First-principles data

tetragonal strontium thioaluminate (I-4, No. 82)
functional: r2SCAN meta-GGA
cell volume per atom: 24.4 Å³ per atom

hexagonal Y5Si3H (P6_3/mcm, No. 193), spin-unpolarized
functional: DFT (PBE)
cell volume per atom: 21.6 Å³ per atom

NpO2 (Fm-3m)
functional: HSE06 hybrid DFT
cell volume per atom: 13.2 Å³ per atom
experimental value: volume = 13.37 Å³/atom (diffraction)

monoclinic cesium gallium fluoride Cs3GaF6 (C2/m, No. 12)
functional: r2SCAN meta-GGA
cell volume per atom: 20.7 Å³ per atom
experimental value: Cs3GaF6 (Fm-3m): volume = 21.08 Å³/atom (diffraction)

tetragonal titanium copper antimonide Ti2CuSb3 (P-4m2, No. 115)
functional: r2SCAN meta-GGA
cell volume per atom: 19.8 Å³ per atom
experimental value: volume = 22.18 Å³/atom (diffraction)

orthorhombic intermetallic YCu2 (Imma, No. 74)
functional: r2SCAN meta-GGA
cell volume per atom: 17.6 Å³ per atom
experimental value: volume = 18.07 Å³/atom (diffraction)

orthorhombic intermetallic PtGa3 (Cmcm, No. 63)
functional: r2SCAN meta-GGA
cell volume per atom: 16.7 Å³ per atom

hexagonal cesium lithium fluoride CsLi3F4 (P-62c, No. 190)
functional: r2SCAN meta-GGA
cell volume per atom: 15.3 Å³ per atom

hexagonal actinium palladium germanide AcPdGe (P6_3/mmc, No. 194)
functional: r2SCAN meta-GGA
cell volume per atom: 24.9 Å³ per atom

trigonal platinum dibismuthide (P31m, No. 157)
functional: r2SCAN+rVV10
cell volume per atom: 26.0 Å³ per atom
experimental value: PtBi2 (Pa-3): volume = 25.09 Å³/atom (diffraction)

orthorhombic strontium lutetium copper selenide SrLuCuSe3 (Cmcm, No. 63)
functional: r2SCAN+rVV10
cell volume per atom: 23.3 Å³ per atom

chalcopyrite cadmium germanium phosphide
functional: r2SCAN+rVV10
cell volume per atom: 22.2 Å³ per atom
experimental value: volume = 22.15 Å³/atom (diffraction)